## NaScSe2 [P-3m1]
BEEF-vdW results
volume: 23.8 Å³/atom

## ZrSSe [P2₁/m], biaxial ε∥ = -0.75%, (100) plane
optPBE-vdW results
volume: 25.0 Å³/atom

## Pb₄SSe₂Te [P2/m]
r2SCAN meta-GGA results
volume: 30.1 Å³/atom

## LiAg₂SbS₄ [I4̄]
PET-OMat-S (machine-learned potential) results
volume: 23.8 Å³/atom

## Hf5Cr [Cmmm]
r2SCAN meta-GGA results
volume: 20.4 Å³/atom

## LaLi₄In [Cmmm]
HSE06 hybrid DFT results
volume: 22.6 Å³/atom

## Ge5SSeTe3 [Cm], -2% biaxial strain in the (001) plane
DFT (PBEsol) results
volume: 23.4 Å³/atom

## Sn₄Se₃Te [Pmmm]
PET-MAD-S 1.6 (machine-learned potential) results
volume: 28.7 Å³/atom

## Pd₄Ni [I4/mmm], -2% [110] uniaxial strain
DFT (PBEsol) results
volume: 13.7 Å³/atom

## HfPt [P4/nmm]
AM05 results
volume: 18.2 Å³/atom
experiment: HfPt (Pm-3m): volume = 16.85 Å³/atom (diffraction)

## Cu₂CdSnSe₃Te [Cm]
BEEF-vdW results
volume: 27.6 Å³/atom

## CdTlAs₃O₆ [R3]
HSE06 hybrid DFT results
volume: 20.2 Å³/atom